Calculated properties

PET-OMat-S (machine-learned potential) run on Y5LaSb6 in No. 12 finished: atomic volume = 31 Å³/atom
DFT-PBEsol run on ordered Ge0.25Sn0.75Te0.25Se0.75 in No. 71 finished: atomic volume = 26 Å³/atom
BEEF-vdW run on Sn2Ni3Co3 in No. 160 finished: atomic volume = 13 Å³/atom
N12 run on TiRh in Pmma finished: atomic volume = 15 Å³/atom; vs lab value: TiRh (P4/mmm): volume = 14.95 Å³/atom (diffraction)